Computed values

At the HSE06 level, ordered Sn0.25Si0.25Ge0.5 [R3m] (-1.5% equibiaxial strain in (0001)) (remark: doubtful) shows a calculated smallest direct gap of 0.348 eV.
At the r2SCAN level, chalcopyrite ZnGeAs2 [I-42d] (+2.4% biaxial strain in the (110) plane) (remark: without LO-TO splitting) shows a highest zone-center phonon frequency of 265 cm⁻¹. Experiment gives unstrained ZnGeAs2 (I-42d) a highest zone-centre phonon of 276 cm⁻¹ (room-temperature micro-Raman).